DFT results

formula	space group	system	method	remark	result	experiment
Cs2SiS3	C2/m, monoclinic	-	HSE06	-	unit cell dimension a 13.94 Å; cell parameter along the b axis 7.224 Å; c 10.13 Å; volumetric mass density 3.141 g/cm^3; average distance from each atom to its closest neighbor 2.568 Å; β (conventional cell) 126.1 deg	-
HfSnS2Se2	C2/m, monoclinic	-	r2SCAN+rVV10	-	unit cell dimension a 13.88 Å; cell parameter along the b axis 3.709 Å; c 6.464 Å; volumetric mass density 5.826 g/cm^3; average distance from each atom to its closest neighbor 2.606 Å; β (conventional cell) 117.2 deg	-
Ca2MnSbO6	C2/m	-	HSE06	not the ground state	unit cell dimension a 9.678 Å; cell parameter along the b axis 5.388 Å; c 5.367 Å; volumetric mass density 4.959 g/cm^3; average distance from each atom to its closest neighbor 1.996 Å; β (conventional cell) 122.4 deg	-
MnFe2Co4Pt2	P3m1, trigonal	under biaxial strain of -1% in the (0001) plane	PBEsol	-	unit cell dimension a 2.591 Å; c 18.46 Å; volumetric mass density 12.27 g/cm^3; average distance from each atom to its closest neighbor 2.468 Å; shortest center-to-vertex distance in the Fe coordination polyhedron 2.440 Å; longest Fe–X distance (X = first-shell neighbor) 2.661 Å	-
Sr2ZrTiO6	C2/m, monoclinic	-	r2SCAN	-	unit cell dimension a 9.801 Å; cell parameter along the b axis 5.670 Å; c 5.700 Å; volumetric mass density 5.278 g/cm^3; average distance from each atom to its closest neighbor 2.093 Å; β (conventional cell) 125.4 deg	-
CaFe4Sb12	Im-3	-	PBEsol	-	unit cell dimension a 9.065 Å; volumetric mass density 7.689 g/cm^3; average distance from each atom to its closest neighbor 2.569 Å	a = 9.171 Å (skutterudite)
CoPd2NiSi4	Pm	-1% biaxial strain in the (001) plane	r2SCAN	-	unit cell dimension a 7.904 Å; cell parameter along the b axis 3.292 Å; c 8.081 Å; volumetric mass density 7.025 g/cm^3; average distance from each atom to its closest neighbor 2.319 Å; shortest center-to-vertex distance in the Ni coordination polyhedron 2.284 Å	-
Hf4MoSi3	I4/mcm, tetragonal	under biaxial strain of -0.8% in the (110) plane	r2SCAN	-	unit cell dimension a 10.27 Å; c 5.146 Å; volumetric mass density 10.94 g/cm^3; average distance from each atom to its closest neighbor 2.648 Å; shortest center-to-vertex distance in the Hf coordination polyhedron 2.707 Å; longest Hf–X distance (X = first-shell neighbor) 3.399 Å	-
Co7Ag	P-6m2, hexagonal	ε_[11-20] = -1.2%, uniaxial	PBEsol	-	unit cell dimension a 5.051 Å; c 4.048 Å; volumetric mass density 9.743 g/cm^3; average distance from each atom to its closest neighbor 2.441 Å; shortest center-to-vertex distance in the Ag coordination polyhedron 2.494 Å; longest Ag–X distance (X = first-shell neighbor) 2.538 Å	-
URuGa5	P4/mmm, tetragonal	-	PBEsol	-	unit cell dimension a 4.289 Å; c 6.673 Å; volumetric mass density 9.304 g/cm^3; average distance from each atom to its closest neighbor 2.641 Å; shortest center-to-vertex distance in the U coordination polyhedron 2.937 Å; longest U–X distance (X = first-shell neighbor) 3.336 Å	c = 6.8 Å (HoGa5Co type)
Ga5Al3N7As	P3m1, trigonal	-	r2SCAN+rVV10	-	unit cell dimension a 3.117 Å; c 23.84 Å; volumetric mass density 4.987 g/cm^3; average distance from each atom to its closest neighbor 1.944 Å	-
La2FeCoO6	R-3	-	r2SCAN	-	unit cell dimension a 5.491 Å; c 13.19 Å; volumetric mass density 7.069 g/cm^3; average distance from each atom to its closest neighbor 2.032 Å; shortest center-to-vertex distance in the La coordination polyhedron 2.434 Å; longest La–X distance (X = first-shell neighbor) 2.744 Å	-
NdNi4Sn2	I4/mcm	-	PBE	-	unit cell dimension a 7.691 Å; c 7.939 Å	-
Y2FeC2	C2/m, monoclinic	ISPIN = 1	PBEsol	-	unit cell dimension a 10.74 Å; cell parameter along the b axis 4.961 Å; c 6.644 Å; volumetric mass density 5.691 g/cm^3; average distance from each atom to its closest neighbor 2.060 Å	-
C15 NbCo2	Fd-3m	-	r2SCAN	-	unit cell dimension a 6.670 Å; volumetric mass density 9.434 g/cm^3; average distance from each atom to its closest neighbor 2.494 Å; shortest center-to-vertex distance in the Co coordination polyhedron 2.358 Å; longest Co–X distance (X = first-shell neighbor) 2.358 Å	a = 6.777 Å (MgCu2 type)
In2Ga3P5	Imm2	-1.6% biaxial strain in the (100) plane	HSE06	-	unit cell dimension a 4.020 Å; cell parameter along the b axis 19.68 Å; c 5.539 Å; volumetric mass density 4.500 g/cm^3; average distance from each atom to its closest neighbor 2.376 Å; shortest center-to-vertex distance in the Ga coordination polyhedron 2.336 Å	-
In2BSbAs2	Imm2, orthorhombic	ε_[100] = -0.5%, uniaxial	r2SCAN	-	unit cell dimension a 4.018 Å; cell parameter along the b axis 4.074 Å; c 18.26 Å; volumetric mass density 5.691 g/cm^3; average distance from each atom to its closest neighbor 2.457 Å; shortest center-to-vertex distance in the As coordination polyhedron 2.292 Å	-
H4PbNCl3	R3, rhombohedral	-	PBEsol	-	unit cell dimension a 7.438 Å; c 10.64 Å; volumetric mass density 3.240 g/cm^3; average distance from each atom to its closest neighbor 1.618 Å	-
Co9Cu5	Amm2	+2.4% biaxial strain in the (001) plane	PBEsol	-	unit cell dimension a 4.114 Å; cell parameter along the b axis 17.61 Å; c 4.249 Å; volumetric mass density 9.148 g/cm^3; average distance from each atom to its closest neighbor 2.448 Å; shortest center-to-vertex distance in the Cu coordination polyhedron 2.449 Å	-
Ba2Ga3Al4Ge	P-4m2, tetragonal	under biaxial strain of +4.5% in the (001) plane	r2SCAN	-	unit cell dimension a 4.804 Å; c 10.45 Å; volumetric mass density 4.573 g/cm^3; average distance from each atom to its closest neighbor 2.846 Å; shortest center-to-vertex distance in the Ga coordination polyhedron 2.626 Å; longest Ga–X distance (X = first-shell neighbor) 2.750 Å	-
β-molybdenum disilicide	P6_222, hexagonal	ε_[0001] = +3%, uniaxial	HSE06	-	unit cell dimension a 4.539 Å; c 6.744 Å; volumetric mass density 6.299 g/cm^3; average distance from each atom to its closest neighbor 2.589 Å; shortest center-to-vertex distance in the Mo coordination polyhedron 2.607 Å; longest Mo–X distance (X = first-shell neighbor) 2.640 Å	unstrained MoSi2 (C40, P6222): a = 4.613 Å; unstrained MoSi2 (C40, hexagonal, P6222): density = 6.29 g/cm³ (X-ray)
triclinic rubrene (C42H28)	-	-	HSE06+D3	-	unit cell dimension a 6.998 Å; cell parameter along the b axis 8.445 Å; c 11.93 Å; volumetric mass density 1.317 g/cm^3; average distance from each atom to its closest neighbor 1.145 Å	a = 8.095, b = 11.075, c = 11.901 Å (153 K, X-ray diffraction, on the paper's own axes)
C6H8B2O4	P-1, triclinic	-	HSE06+D3	-	unit cell dimension a 4.913 Å; cell parameter along the b axis 5.276 Å; c 7.260 Å; volumetric mass density 1.538 g/cm^3; average distance from each atom to its closest neighbor 1.102 Å	a = 4.989, b = 5.305, c = 7.368 Å (293 K, X-ray diffraction, on the paper's own axes)
V5Si	Cmmm, orthorhombic	under biaxial strain of +1% in the (001) plane	r2SCAN	-	unit cell dimension a 4.120 Å; cell parameter along the b axis 12.41 Å; c 3.090 Å; volumetric mass density 5.944 g/cm^3; average distance from each atom to its closest neighbor 2.546 Å; shortest center-to-vertex distance in the Si coordination polyhedron 2.575 Å	-
BaGa4O7	Pmn21	+1% biaxial strain in the (001) plane	HSE06	-	unit cell dimension a 13.40 Å; cell parameter along the b axis 5.358 Å; c 5.035 Å; volumetric mass density 4.854 g/cm^3; average distance from each atom to its closest neighbor 1.884 Å; shortest center-to-vertex distance in the O coordination polyhedron 1.811 Å	-
Cu8AgAu	P2/m, monoclinic	-	r2SCAN	-	unit cell dimension a 4.620 Å; cell parameter along the b axis 2.663 Å; c 10.60 Å; volumetric mass density 10.47 g/cm^3; average distance from each atom to its closest neighbor 2.530 Å; β (conventional cell) 98.54 deg	-
Co6N	P-31m, trigonal	ISPIN = 1	PBEsol	-	unit cell dimension a 4.280 Å; c 4.201 Å; volumetric mass density 9.160 g/cm^3; average distance from each atom to its closest neighbor 1.823 Å	-
BaMn2NP	Cmcm, orthorhombic	10 GPa	PBEsol	not the ground state	unit cell dimension a 4.010 Å; cell parameter along the b axis 10.40 Å; c 6.503 Å; volumetric mass density 7.157 g/cm^3; average distance from each atom to its closest neighbor 2.063 Å; shortest center-to-vertex distance in the N coordination polyhedron 1.784 Å	-
MnRuZn4	Immm, orthorhombic	-	r2SCAN	not the ground state	unit cell dimension a 4.193 Å; cell parameter along the b axis 5.381 Å; c 7.296 Å; volumetric mass density 8.422 g/cm^3; average distance from each atom to its closest neighbor 2.513 Å	-
Cu2CdGeS2Te2	Fmm2, orthorhombic	-	r2SCAN	-	unit cell dimension a 8.243 Å; cell parameter along the b axis 8.293 Å; c 11.22 Å; volumetric mass density 5.468 g/cm^3; average distance from each atom to its closest neighbor 2.416 Å	-
MoPtGa	Cmmm, orthorhombic	ε_[100] = +2%, uniaxial	r2SCAN	-	unit cell dimension a 3.954 Å; cell parameter along the b axis 11.76 Å; c 3.943 Å; volumetric mass density 13.07 g/cm^3; average distance from each atom to its closest neighbor 2.611 Å; shortest center-to-vertex distance in the Mo coordination polyhedron 2.528 Å	-
HfCo6Ge6	P6/mmm, hexagonal	-	r2SCAN	-	unit cell dimension a 5.008 Å; c 7.680 Å; volumetric mass density 9.636 g/cm^3; average distance from each atom to its closest neighbor 2.427 Å	-